Relaxed structures from a DFT study of interstitial P in Bi2Te3 (R-3m)

They can include metastable forms and reference structures, such as a clean host or a free molecule. Learned potentials proposed many of the starting structures, and made any amorphous part.

A periodic cell (Bi20PTe30, charge -1), relaxed in r2SCAN+rVV10:
51
Lattice="-10.9873 3.8061 0 -2.1975 6.3435 -10.4599 -2.1975 -8.8809 -10.4599" pbc="T T T"
Bi -13.213 0.022 -18.915
Bi -8.831 0.044 -18.912
Te -6.812 -1.389 -17.145
Te -11.039 -1.196 -17.122
Te -13.221 2.503 -17.132
Te -8.573 2.404 -17.017
Te -13.241 -2.45 -14.454
Te -4.563 -2.361 -14.421
Te -13.055 5.059 -14.259
Te -8.86 -2.404 -14.21
Te -10.873 1.347 -14.243
Te -6.396 1.356 -14.19
Te -8.659 5.085 -14.228
Bi -13.313 0.106 -12.8
Bi -11.058 -3.905 -12.746
Bi -13.12 7.6 -12.56
Bi -6.641 -3.741 -12.543
Bi -4.295 0.004 -12.499
Bi -10.901 3.82 -12.461
Bi -6.461 3.843 -12.479
Bi -8.676 0.103 -12.365
Te -11.825 -1.698 -10.816
Te -8.881 -4.963 -10.539
Te -4.481 -5.032 -10.502
Te -2.271 6.257 -10.489
Te -10.936 6.36 -10.454
Te -6.585 6.415 -10.508
Te -6.409 -1.288 -10.43
Te -13.017 2.446 -10.418
Te -4.299 2.484 -10.44
Te -8.619 2.681 -10.432
P -9.833 -0.673 -9.954
Bi -4.438 5.03 -8.479
Bi -4.281 -2.607 -8.368
Bi -2.101 1.217 -8.377
Bi -2.346 -6.459 -8.304
Bi -8.664 -2.513 -8.301
Bi -6.489 1.249 -8.333
Bi -10.79 1.27 -8.322
Bi -8.781 5.122 -8.321
Te -2.046 -3.905 -6.678
Te -2.245 3.795 -6.718
Te -4.303 -0.072 -6.623
Te -6.591 3.761 -6.621
Te -8.633 -0.059 -6.503
Te -10.929 3.928 -6.508
Te -8.739 2.412 -3.975
Te -2.092 -1.194 -3.84
Te -4.382 2.624 -3.839
Bi -6.568 1.291 -2.094
Bi -2.204 1.313 -2.111

A periodic cell (Bi20PTe30, charge -3), relaxed in r2SCAN+rVV10:
51
Lattice="-10.9873 3.8061 0 -2.1975 6.3435 -10.4599 -2.1975 -8.8809 -10.4599" pbc="T T T"
Bi -13.059 -0.145 -18.772
Bi -8.816 -0.047 -18.815
Te -13.238 2.554 -17.161
Te -10.884 -1.271 -17.064
Te -6.538 -1.324 -17.076
Te -11.128 1.35 -14.457
Te -6.744 1.398 -14.452
Te -8.765 -2.68 -14.382
Te -13.344 5.217 -14.361
Te -4.446 -2.519 -14.333
Te -13.123 -2.517 -14.213
Bi -8.962 0.036 -12.765
Bi -4.558 0.088 -12.65
Bi -11.109 3.834 -12.725
Bi -13.273 0 -12.567
Bi -6.674 3.809 -12.603
Bi -10.911 -3.849 -12.497
Bi -6.602 -3.778 -12.503
Bi -13.142 7.52 -12.321
Te -9.007 2.413 -10.854
Te -2.402 -1.156 -10.671
Te -11.05 -1.32 -10.619
Te -6.766 -1.168 -10.598
Te -4.614 2.565 -10.602
Te -4.412 -5.037 -10.504
Te -8.747 -5.103 -10.4
Te -13.075 10.029 -10.406
Te -10.86 6.164 -10.317
Te -6.42 6.262 -10.285
Bi -11.295 1.263 -8.662
Bi -4.604 -2.42 -8.552
Bi -2.248 -6.405 -8.472
Bi -8.879 -2.439 -8.452
Bi -2.379 1.199 -8.498
Bi -6.991 1.657 -8.473
Bi -8.401 4.6 -8.252
Bi -4.248 4.996 -8.239
P -12.266 3.134 -6.971
Te -2.376 -3.877 -6.874
Te -4.701 0.033 -6.834
Te -9.066 0.166 -6.823
Te -6.71 -3.688 -6.726
Te -2.046 3.61 -6.559
Te -6.253 3.785 -6.29
Te -10.2 3.943 -6.014
Te -6.68 -1.15 -3.898
Te -2.068 -1.267 -3.658
Te -4.289 2.449 -3.658
Te -8.595 2.349 -3.559
Bi -2.126 1.192 -1.917
Bi -6.498 1.144 -1.85

A periodic cell (Bi20PTe30, charge -1), relaxed in r2SCAN+rVV10 with forces of up to 0.19 eV/Å left:
51
Lattice="-10.9873 3.8061 0 -2.1975 6.3435 -10.4599 -2.1975 -8.8809 -10.4599" pbc="T T T"
Bi -8.748 -0.038 -18.852
Bi -13.144 -0.073 -18.796
Te -10.937 -1.336 -17.088
Te -6.544 -1.348 -17.124
Te -13.14 2.474 -17.092
Te -13.099 -2.559 -14.288
Te -4.355 -2.517 -14.268
Te -10.942 1.318 -14.298
Te -6.56 1.324 -14.311
Te -13.175 5.133 -14.322
Te -8.689 -2.522 -14.233
Te -8.756 5.124 -14.211
Bi -13.144 -0.002 -12.557
Bi -8.76 0.026 -12.558
Bi -4.366 0.02 -12.563
Bi -11.009 3.853 -12.56
Bi -10.92 -3.827 -12.53
Bi -6.523 3.811 -12.51
Bi -13.168 7.638 -12.542
Bi -6.516 -3.764 -12.389
Te -2.226 -1.33 -10.565
Te -8.849 2.598 -10.556
Te -4.323 -5.19 -10.511
Te -10.947 -1.285 -10.487
Te -4.363 2.513 -10.481
Te -13.087 10.067 -10.464
Te -8.739 -5.062 -10.416
Te -6.588 -1.179 -10.434
Te -11.041 6.315 -10.425
Te -6.504 6.325 -10.435
Bi -4.412 -2.696 -8.547
Bi -10.995 1.228 -8.462
Bi -6.708 1.349 -8.544
Bi -8.784 5.105 -8.47
Bi -2.112 -6.476 -8.435
Bi -8.768 -2.552 -8.4
Bi -4.3 4.989 -8.373
Bi -2.326 0.935 -8.158
Te -2.205 -3.977 -6.79
Te -6.576 -3.835 -6.654
P -3.382 -1.128 -6.682
Te -8.843 -0.012 -6.702
Te -10.825 3.738 -6.673
Te -6.648 3.853 -6.716
Te -2.109 3.758 -6.608
Te -4.865 0.862 -6.286
Te -2.136 -1.2 -3.797
Te -8.677 2.535 -3.767
Te -4.312 2.657 -3.592
Bi -2.082 1.261 -1.972
Bi -6.575 1.234 -1.927

A periodic cell (Bi20PTe30, charge +3), relaxed in r2SCAN+rVV10 with forces of up to 0.11 eV/Å left:
51
Lattice="-10.9873 3.8061 0 -2.1975 6.3435 -10.4599 -2.1975 -8.8809 -10.4599" pbc="T T T"
Te -15.346 1.273 -20.88
Bi -13.06 0.033 -18.871
Bi -8.735 0.005 -18.788
Te -10.968 -1.256 -17.054
Te -6.606 -1.348 -17.083
Te -13.158 2.484 -17.079
Te -4.348 -2.443 -14.314
Te -10.956 1.341 -14.31
Te -6.592 1.364 -14.333
Te -13.152 5.202 -14.323
Te -13.234 -2.545 -14.226
Te -8.743 -2.47 -14.228
Bi -13.175 0.079 -12.584
Bi -4.387 0.066 -12.635
Bi -6.678 3.815 -12.562
Bi -10.988 3.881 -12.642
Bi -10.906 -3.867 -12.525
Bi -8.782 0.058 -12.508
Bi -13.134 7.67 -12.492
Bi -6.531 -3.641 -12.448
Te -13.167 2.525 -10.58
Te -8.735 -5.048 -10.492
Te -6.575 -1.211 -10.464
Te -4.441 2.6 -10.533
Te -10.92 6.402 -10.528
Te -4.363 -5.002 -10.39
Te -10.98 -1.259 -10.446
Te -8.818 2.557 -10.421
Te -6.635 6.358 -10.402
Bi -2.23 1.237 -8.818
Bi -11.033 1.099 -8.524
Bi -4.479 5.069 -8.477
Bi -4.363 -2.602 -8.413
Bi -8.749 -2.548 -8.421
Bi -6.666 1.382 -8.427
Bi -2.192 -6.393 -8.316
Bi -8.821 5.176 -8.327
Te -2.178 3.708 -6.767
Te -8.822 -0.009 -6.706
Te -4.241 0.09 -6.713
Te -11.182 3.789 -6.713
Te -2.218 -3.862 -6.639
Te -6.569 -3.808 -6.637
Te -6.648 3.818 -6.646
P -2.114 1.341 -5.422
Te -6.551 -1.189 -3.905
Te -8.749 2.602 -3.845
Te -4.255 2.687 -3.763
Te -2.194 -1.148 -3.681
Bi -6.537 1.285 -2.194
Bi -2.16 1.313 -1.835

A periodic cell (Bi20PTe30, atomic moments summing to 0.5 μB), relaxed in r2SCAN+rVV10 with forces of up to 0.25 eV/Å left:
51
Lattice="-10.9873 3.8061 0 -2.1975 6.3435 -10.4599 -2.1975 -8.8809 -10.4599" pbc="T T T"
Bi -8.812 -0.023 -18.89
Bi -13.135 0.068 -18.867
Te -11.016 -1.322 -17.12
Te -6.634 -1.258 -17.15
Te -8.801 2.467 -17.11
Te -13.154 2.569 -17.138
Te -4.437 -4.396 -16.848
Te -13.177 -2.467 -14.281
Te -8.755 -2.485 -14.292
Te -10.934 1.333 -14.274
Te -6.529 1.313 -14.251
Te -4.335 -2.378 -14.161
Te -13.151 5.109 -14.244
Bi -10.985 -3.767 -12.556
Bi -6.585 -3.76 -12.517
Bi -13.105 0.049 -12.48
Bi -8.758 0.022 -12.543
Bi -10.966 3.84 -12.496
Bi -6.571 3.822 -12.522
Bi -13.183 7.643 -12.534
Bi -4.353 0.057 -12.433
Te -4.392 -5.099 -10.493
Te -8.787 -5.043 -10.468
Te -10.942 -1.321 -10.496
Te -13.156 2.431 -10.517
Te -8.771 2.527 -10.466
Te -6.616 6.357 -10.475
Te -6.571 -1.245 -10.45
Te -4.394 2.6 -10.418
Te -11.01 6.352 -10.435
Bi -2.239 1.066 -8.517
Bi -4.458 5.116 -8.46
Bi -2.195 -6.347 -8.438
Bi -4.421 -2.625 -8.418
Bi -8.738 -2.54 -8.406
Bi -10.94 1.142 -8.438
Bi -6.591 1.252 -8.403
Bi -8.806 5.046 -8.431
Te -10.986 3.631 -6.755
Te -2.202 -3.867 -6.667
Te -4.433 -0.147 -6.709
Te -6.611 3.779 -6.662
Te -8.781 -0.058 -6.638
P -1.957 2.057 -6.052
Te -6.565 -1.224 -3.809
Te -2.175 -1.229 -3.813
Te -8.779 2.58 -3.837
Te -4.39 2.616 -3.787
Bi -6.627 1.29 -2.098
Bi -2.175 1.311 -2.049
Te -10.98 3.816 -0.023

A periodic cell (Bi20PTe30, charge +2, atomic moments summing to 0.6 μB), relaxed in r2SCAN+rVV10 with forces of up to 0.23 eV/Å left:
51
Lattice="-10.9873 3.8061 0 -2.1975 6.3435 -10.4599 -2.1975 -8.8809 -10.4599" pbc="T T T"
Bi -13.068 0.041 -18.89
Bi -8.749 -0.008 -18.843
Te -10.955 -1.268 -17.09
Te -6.603 -1.317 -17.096
Te -13.163 2.532 -17.114
Te -8.758 -2.471 -14.256
Te -4.342 -2.425 -14.278
Te -10.955 1.352 -14.29
Te -6.594 1.35 -14.317
Te -13.163 5.167 -14.297
Te -13.169 -2.501 -14.233
Bi -13.149 0.059 -12.555
Bi -4.416 0.07 -12.586
Bi -6.651 3.828 -12.569
Bi -10.981 3.872 -12.577
Bi -10.915 -3.845 -12.519
Bi -6.552 -3.707 -12.512
Bi -8.783 0.057 -12.517
Bi -13.178 7.642 -12.499
Te -8.735 -5.047 -10.471
Te -4.364 -5.049 -10.461
Te -2.222 -1.278 -10.538
Te -6.591 -1.232 -10.486
Te -8.823 2.569 -10.459
Te -4.421 2.583 -10.458
Te -10.959 6.374 -10.459
Te -13.152 -5.067 -10.439
Te -10.983 -1.229 -10.434
Te -6.57 6.34 -10.413
Bi -2.325 1.114 -8.735
Bi -11.045 1.131 -8.53
Bi -2.206 -6.37 -8.369
Bi -4.451 -2.619 -8.428
Bi -8.767 -2.53 -8.41
Bi -6.669 1.293 -8.423
Bi -8.762 5.143 -8.389
Bi -4.425 5.066 -8.415
Te -4.406 -0.043 -6.761
Te -2.24 -3.834 -6.665
Te -8.855 0.001 -6.685
Te -6.614 -3.831 -6.645
Te -10.991 3.794 -6.648
Te -6.612 3.776 -6.643
Te -2.096 4.035 -6.484
P -1.904 1.554 -5.752
Te -6.561 -1.183 -3.858
Te -8.75 2.599 -3.805
Te -4.32 2.633 -3.78
Te -2.183 -1.204 -3.742
Bi -6.569 1.293 -2.098
Bi -2.167 1.298 -1.952

A periodic cell (Bi20PTe30, charge -1), relaxed in r2SCAN+rVV10 with forces of up to 0.17 eV/Å left:
51
Lattice="-10.9873 3.8061 0 -2.1975 6.3435 -10.4599 -2.1975 -8.8809 -10.4599" pbc="T T T"
Bi -8.753 0.003 -18.877
Bi -13.171 -0.073 -18.849
Te -6.598 -1.367 -17.098
Te -10.913 -1.241 -17.103
Te -13.241 2.493 -17.126
Te -6.709 1.359 -14.358
Te -13.134 -2.525 -14.283
Te -8.782 -2.511 -14.275
Te -4.431 -2.526 -14.339
Te -11.046 1.322 -14.334
Te -13.26 5.162 -14.335
Bi -6.6 -3.819 -12.551
Bi -13.248 -0.015 -12.596
Bi -4.486 0.05 -12.632
Bi -11.066 3.835 -12.614
Bi -6.661 3.809 -12.573
Bi -10.95 -3.816 -12.481
Bi -8.879 0.052 -12.544
Bi -13.169 7.573 -12.413
Te -11.062 -1.327 -10.577
Te -2.352 -1.242 -10.632
Te -4.555 2.546 -10.597
Te -4.401 -5.05 -10.487
Te -6.686 -1.238 -10.525
Te -8.942 2.596 -10.541
Te -13.125 10.079 -10.462
Te -8.768 -5.086 -10.425
Te -10.957 6.275 -10.393
Te -6.445 6.329 -10.37
Bi -11.238 1.213 -8.592
Bi -4.513 -2.542 -8.506
Bi -2.353 1.162 -8.533
Bi -6.765 1.269 -8.483
Bi -2.263 -6.437 -8.421
Bi -8.875 -2.504 -8.425
Bi -4.313 4.988 -8.359
Bi -8.669 5.121 -8.324
P -12.296 3.084 -6.965
Te -2.342 -3.936 -6.78
Te -4.624 0.013 -6.774
Te -6.686 -3.778 -6.7
Te -9.009 0.056 -6.749
Te -6.503 3.74 -6.651
Te -2.134 3.621 -6.638
Te -10.211 3.946 -6.069
Te -6.662 -1.18 -3.85
Te -4.345 2.509 -3.758
Te -2.131 -1.247 -3.712
Te -8.615 2.414 -3.601
Bi -2.14 1.243 -2.012
Bi -6.513 1.199 -1.916

A periodic cell (Bi38PTe57, charge -1), relaxed in r2SCAN+rVV10:
96
Lattice="-4.3949 10.1496 -10.4599 -15.3822 3.8061 0 -4.3949 12.687 10.4599" pbc="T T T"
Te -19.728 13.959 -10.438
Bi -17.566 12.642 -8.428
Bi -13.189 12.626 -8.444
Bi -8.779 12.684 -8.432
Te -13.197 15.174 -6.751
Te -8.814 15.228 -6.753
Te -4.345 7.539 -6.738
Te -15.366 11.357 -6.737
Te -10.943 11.429 -6.715
Te -6.571 11.401 -6.734
Te -17.583 15.198 -6.74
Te -6.58 6.27 -3.781
Te -8.806 10.135 -3.779
Te -11.021 13.988 -3.762
Te -10.982 6.31 -3.735
Te -13.214 10.15 -3.717
Te -4.389 10.144 -3.744
Te -17.546 10.171 -3.694
Te -15.413 13.975 -3.741
Te -6.597 13.964 -3.732
Te -17.619 17.763 -3.735
Te -13.185 17.776 -3.738
Te -8.75 17.769 -3.705
Bi -8.751 5.022 -2.07
Bi -6.588 8.833 -2.097
Bi -10.981 8.874 -2.076
Bi -13.183 12.719 -2.062
Bi -8.796 12.685 -2.071
Bi -15.363 16.519 -2.057
Bi -13.142 5.077 -1.977
Bi -4.358 5.082 -2.034
Bi -17.585 12.716 -2.001
Bi -19.779 16.478 -2.018
Bi -10.945 16.492 -2.021
Bi -6.565 16.467 -1.993
Bi -17.55 20.271 -2.023
Bi -13.098 20.298 -2.028
Bi -8.756 20.292 -1.989
Bi -15.376 8.929 -1.922
Te -4.433 7.541 -0.086
Te -8.803 7.556 -0.056
Te -6.667 11.337 -0.098
Te -11.032 11.395 -0.053
Te -13.224 15.242 -0.053
Te -8.839 15.195 -0.064
Te -15.213 19.101 -0.076
Te -6.585 3.721 -0.043
Te -10.954 3.787 0.018
Te -2.195 3.828 0.022
Te -13.165 7.622 0.017
Te -17.631 15.244 0.022
Te -19.776 18.969 0.023
Te -10.878 19.027 -0.005
Te -21.932 22.791 0.041
Te -17.505 22.781 0.047
Te -13.086 22.859 -0.01
Te -15.398 11.507 0.053
Bi -17.357 17.884 1.851
Bi -6.661 6.242 1.955
Bi -15.396 6.341 2.022
Bi -11.015 6.3 2.017
Bi -13.246 10.147 2.021
Bi -8.909 10.055 1.958
Bi -4.57 10.115 2.036
Bi -17.639 10.192 2.015
Bi -6.674 13.746 2.038
Bi -11.082 13.922 1.97
Bi -15.455 13.977 2.031
Bi -13.073 17.753 2.01
Bi -19.754 21.491 2.022
Bi -10.944 21.535 2.029
Bi -15.292 21.627 2.014
Bi -8.725 17.653 2.059
Te -6.71 8.723 3.644
Te -8.956 12.604 3.648
Te -11.042 8.843 3.717
Te -15.429 8.902 3.71
P -5.421 12.042 3.711
Te -17.657 12.747 3.726
Te -13.23 12.685 3.717
Te -6.527 16.333 3.72
Te -10.94 16.421 3.732
Te -15.262 16.578 3.656
Te -17.425 20.342 3.658
Te -13.102 20.275 3.723
Te -18.804 17.08 4.272
Te -10.965 11.366 6.734
Te -6.504 11.424 6.694
Te -13.17 15.157 6.735
Te -8.742 15.171 6.72
Te -15.367 11.407 6.766
Te -17.465 15.179 6.841
Te -19.748 19.158 6.843
Bi -10.924 13.92 8.39
Bi -6.557 13.936 8.449
Bi -15.324 13.898 8.519

A periodic cell (Bi38PTe57, charge +1), relaxed in r2SCAN+rVV10:
96
Lattice="-4.3949 10.1496 -10.4599 -15.3822 3.8061 0 -4.3949 12.687 10.4599" pbc="T T T"
Te -19.759 13.941 -10.436
Bi -17.567 12.663 -8.434
Bi -13.163 12.69 -8.42
Bi -8.794 12.679 -8.407
Te -4.367 7.586 -6.714
Te -15.338 11.428 -6.748
Te -10.967 11.418 -6.7
Te -6.586 11.398 -6.715
Te -17.592 15.189 -6.721
Te -13.201 15.202 -6.701
Te -8.805 15.209 -6.708
Te -6.573 6.209 -3.824
Te -8.813 10.124 -3.778
Te -10.986 6.309 -3.744
Te -13.197 10.159 -3.697
Te -4.371 10.164 -3.718
Te -15.405 13.973 -3.694
Te -11.02 13.966 -3.739
Te -6.611 13.959 -3.719
Te -17.603 17.766 -3.7
Te -13.199 17.795 -3.701
Te -8.803 17.765 -3.707
Te -17.55 10.249 -3.612
Bi -8.744 5.028 -2.096
Bi -4.382 5.013 -2.079
Bi -6.592 8.813 -2.137
Bi -8.812 12.655 -2.081
Bi -11.018 16.501 -2.052
Bi -13.104 5.073 -1.963
Bi -10.972 8.85 -2.046
Bi -13.184 12.696 -2.014
Bi -19.799 16.488 -2.011
Bi -15.4 16.504 -2.005
Bi -6.593 16.485 -2.005
Bi -17.594 20.273 -1.977
Bi -13.134 20.336 -2
Bi -8.75 20.299 -2.007
Bi -15.338 8.942 -1.914
Bi -17.567 12.752 -1.944
Te -6.66 11.19 -0.164
Te -8.793 7.477 -0.081
Te -10.95 3.756 0.011
Te -6.561 3.804 -0.013
Te -2.203 3.833 0.042
Te -13.166 7.612 0.033
Te -11.022 11.369 -0.034
Te -13.22 15.227 0.011
Te -8.842 15.195 0.02
Te -15.34 19.035 0.037
Te -21.98 22.824 0.006
Te -13.143 22.842 0.026
Te -17.495 22.856 -0.006
Te -4.422 7.679 0.071
Te -15.393 11.48 0.07
Te -17.616 15.296 0.061
Te -19.835 19.022 0.056
Te -10.913 18.971 0.087
Bi -6.887 13.666 1.806
Bi -8.936 9.953 1.936
Bi -4.508 10.047 1.949
Bi -19.657 21.639 1.913
Bi -15.41 6.312 2.039
Bi -11.032 6.27 2.026
Bi -13.253 10.126 2.044
Bi -11.141 13.887 1.999
Bi -17.548 17.867 1.991
Bi -10.983 21.544 2.041
Bi -6.643 6.289 2.051
Bi -17.611 10.138 2.065
Bi -15.465 13.982 2.073
Bi -13.182 17.728 2.076
Bi -8.783 17.74 2.079
Bi -15.329 21.57 2.07
Te -8.964 12.437 3.593
Te -11.046 8.79 3.727
Te -6.66 8.844 3.699
Te -15.408 8.851 3.745
Te -17.665 12.712 3.728
Te -10.964 16.406 3.735
Te -17.55 20.363 3.724
Te -13.255 12.66 3.759
Te -15.407 16.529 3.757
Te -19.728 16.717 3.84
Te -13.144 20.272 3.766
Te -21.672 20.734 4.002
P -6.333 14.449 4.302
Te -13.174 15.139 6.7
Te -8.737 15.201 6.736
Te -15.385 11.385 6.766
Te -10.961 11.384 6.786
Te -6.574 11.456 6.768
Te -17.562 15.235 6.772
Te -19.701 19.108 6.883
Bi -15.349 13.939 8.44
Bi -10.954 13.963 8.425
Bi -6.52 13.965 8.507

A periodic cell (Bi38PTe57, charge +3), relaxed in r2SCAN+rVV10:
96
Lattice="-4.3949 10.1496 -10.4599 -15.3822 3.8061 0 -4.3949 12.687 10.4599" pbc="T T T"
Te -19.73 13.898 -10.405
Bi -17.563 12.598 -8.371
Bi -13.126 12.622 -8.354
Bi -8.76 12.673 -8.41
Te -4.383 7.52 -6.724
Te -15.343 11.342 -6.704
Te -10.95 11.388 -6.676
Te -6.573 11.398 -6.693
Te -17.544 15.168 -6.719
Te -13.21 15.186 -6.715
Te -8.787 15.192 -6.704
Te -8.804 10.087 -3.758
Te -4.402 10.128 -3.761
Te -6.586 13.943 -3.767
Te -10.988 13.955 -3.77
Te -17.543 17.742 -3.76
Te -10.952 6.282 -3.701
Te -6.551 6.256 -3.749
Te -13.178 10.147 -3.704
Te -17.585 10.162 -3.702
Te -15.368 13.95 -3.732
Te -13.206 17.769 -3.747
Te -8.786 17.765 -3.738
Bi -4.343 4.978 -2.051
Bi -6.592 8.801 -2.113
Bi -8.778 12.643 -2.109
Bi -19.752 16.485 -2.086
Bi -11.008 16.492 -2.108
Bi -6.572 16.477 -2.066
Bi -17.551 20.268 -2.092
Bi -13.191 20.325 -2.113
Bi -8.728 5.034 -2.015
Bi -10.977 8.835 -2.002
Bi -17.574 12.736 -2.047
Bi -13.136 12.702 -2.031
Bi -15.376 16.455 -2.013
Bi -8.712 20.263 -2
Bi -12.988 4.926 -1.926
Bi -15.369 9.082 -1.929
Te -6.592 11.335 -0.087
Te -8.818 15.203 -0.069
Te -19.731 19.026 -0.064
Te -10.954 3.746 0.002
Te -6.575 3.765 0.026
Te -13.193 7.56 -0.017
Te -8.77 7.56 -0.013
Te -4.381 7.588 0.036
Te -15.382 11.418 -0.019
Te -10.971 11.384 -0.03
Te -17.59 15.222 0
Te -13.183 15.204 -0.008
Te -15.346 19.028 0.014
Te -10.974 18.999 0.042
Te -21.95 22.782 0.017
Te -17.525 22.794 0.027
Te -13.163 22.788 0.048
Te -2.176 3.802 0.051
Bi -6.686 13.851 1.67
Bi -4.461 9.908 1.902
Bi -17.485 17.842 1.917
Bi -8.965 17.756 1.912
Bi -11.014 6.317 2.015
Bi -13.182 10.101 2.005
Bi -8.82 10.084 1.991
Bi -11.034 13.886 2.003
Bi -13.19 17.716 2.049
Bi -19.644 21.569 1.958
Bi -15.359 6.289 2.07
Bi -6.643 6.269 2.053
Bi -17.565 10.092 2.101
Bi -15.412 14.005 2.064
Bi -15.336 21.532 2.101
Bi -10.971 21.558 2.086
Te -8.744 12.661 3.611
Te -6.477 16.321 3.644
Te -19.795 16.59 3.649
Te -15.332 8.839 3.747
Te -6.604 8.825 3.705
Te -10.98 8.852 3.715
Te -13.194 12.641 3.706
Te -17.602 12.674 3.711
Te -10.991 16.425 3.711
Te -15.399 16.491 3.744
Te -17.547 20.266 3.737
Te -13.15 20.235 3.771
P -5.902 14.266 5.057
Te -15.354 11.39 6.698
Te -10.951 11.44 6.688
Te -13.161 15.179 6.747
Te -6.551 11.443 6.807
Te -8.731 15.146 6.796
Te -17.527 15.159 6.751
Te -19.754 18.993 6.848
Bi -15.336 13.875 8.442
Bi -10.971 13.95 8.454
Bi -6.565 13.893 8.686

A periodic cell (Bi38PTe57, atomic moments summing to 0.6 μB), relaxed in r2SCAN+rVV10:
96
Lattice="-4.3949 10.1496 -10.4599 -15.3822 3.8061 0 -4.3949 12.687 10.4599" pbc="T T T"
Te -19.75 13.957 -10.443
Bi -13.201 12.641 -8.431
Bi -17.585 12.655 -8.424
Bi -8.79 12.695 -8.426
Te -4.364 7.553 -6.728
Te -15.379 11.375 -6.73
Te -10.968 11.432 -6.711
Te -6.585 11.41 -6.729
Te -17.592 15.205 -6.735
Te -13.203 15.186 -6.744
Te -8.817 15.232 -6.744
Te -6.583 6.29 -3.766
Te -8.811 10.139 -3.769
Te -11.011 13.988 -3.753
Te -10.986 6.317 -3.732
Te -17.564 10.18 -3.698
Te -13.21 10.16 -3.724
Te -4.398 10.154 -3.742
Te -15.402 13.981 -3.738
Te -6.603 13.974 -3.735
Te -17.609 17.768 -3.732
Te -13.185 17.783 -3.722
Te -8.768 17.77 -3.707
Bi -8.757 5.037 -2.06
Bi -6.596 8.846 -2.086
Bi -10.987 8.874 -2.062
Bi -13.178 12.716 -2.053
Bi -8.799 12.685 -2.071
Bi -15.368 16.511 -2.054
Bi -13.141 5.084 -1.973
Bi -4.367 5.078 -2.029
Bi -17.588 12.726 -2.008
Bi -19.788 16.491 -2.024
Bi -10.965 16.495 -2.021
Bi -6.572 16.484 -2.002
Bi -17.548 20.279 -2.026
Bi -13.112 20.309 -2.004
Bi -8.775 20.293 -2
Bi -15.38 8.963 -1.943
Te -4.424 7.567 -0.058
Te -6.657 11.359 -0.076
Te -6.593 3.738 -0.036
Te -10.968 3.79 0.014
Te -2.2 3.822 0.02
Te -13.178 7.617 0.01
Te -8.808 7.567 -0.046
Te -11.025 11.396 -0.044
Te -15.402 11.491 0.04
Te -17.634 15.249 0.032
Te -13.224 15.244 -0.036
Te -8.82 15.199 -0.04
Te -19.785 18.979 0.037
Te -10.903 19.025 0.01
Te -15.243 19.087 -0.042
Te -21.95 22.81 0.028
Te -17.522 22.787 0.043
Te -13.119 22.861 0.002
Bi -17.365 17.891 1.856
Bi -15.404 6.34 2.027
Bi -11.027 6.31 2.019
Bi -6.662 6.254 1.968
Bi -13.247 10.15 2.029
Bi -8.898 10.067 1.977
Bi -4.561 10.117 2.014
Bi -17.636 10.175 2.021
Bi -6.688 13.794 2.017
Bi -11.082 13.921 1.974
Bi -15.458 13.975 2.039
Bi -13.091 17.755 2.017
Bi -19.783 21.517 2.025
Bi -10.959 21.548 2.041
Bi -15.303 21.618 2.036
Bi -8.746 17.679 2.051
Te -6.69 8.74 3.658
Te -11.042 8.85 3.722
Te -15.42 8.894 3.719
Te -8.943 12.624 3.66
Te -17.657 12.736 3.725
Te -13.232 12.683 3.722
Te -10.953 16.423 3.727
Te -6.548 16.358 3.729
Te -15.275 16.548 3.684
Te -13.126 20.276 3.738
Te -17.472 20.353 3.682
P -5.444 12.05 3.757
Te -18.826 17.042 4.337
Te -10.963 11.375 6.741
Te -6.556 11.418 6.704
Te -13.175 15.172 6.732
Te -8.756 15.189 6.721
Te -15.356 11.411 6.762
Te -17.476 15.168 6.838
Te -19.766 19.147 6.839
Bi -10.936 13.931 8.401
Bi -15.296 13.9 8.518
Bi -6.572 13.945 8.451
